DFT results

Task: estimate the DFT (r2SCAN) result for ErCuS<sub>2</sub> (space group Pnma) (at 300 K).
Answer: lattice thermal conductivity (a) 2.0 W/(m K), lattice thermal conductivity (b) 2.6 W/(m K) and lattice thermal conductivity (c) 1.8 W/(m K)

Q: What does r2SCAN+rVV10 give for In<sub>2</sub>Te<sub>5</sub>(I) (space group Cc) (at 600 K)?
A: The lattice thermal conductivity is 0.69 W/(m K), the isotopically pure lattice thermal conductivity is 0.69 W/(m K), the lattice thermal conductivity in 100 nm grains is 0.59 W/(m K), the lattice thermal diffusivity is 0.59 mm²/s, the isochoric heat capacity is 1.17 MJ/(m³ K) and the heat capacity weighted anharmonic linewidth percent of frequency is 5.0.

Task: estimate the DFT (r2SCAN) result for La2SiO5 (space group C2/c) (at 300 K).
Answer: lattice thermal conductivity (a) 1.6 W/(m K), lattice thermal conductivity (b) 1.9 W/(m K) and lattice thermal conductivity (c) 1.9 W/(m K)

Q: What does r2SCAN+rVV10 give for TlBiS<sub>2</sub> (space group R-3m) (at 300 K)?
A: The lattice thermal conductivity (a) is 1.4 W/(m K), the lattice thermal conductivity (b) is 1.4 W/(m K) and the lattice thermal conductivity (c) is 1.0 W/(m K).
Experiment gives it a thermal conductivity of 0.875 W/(m K) (300 K).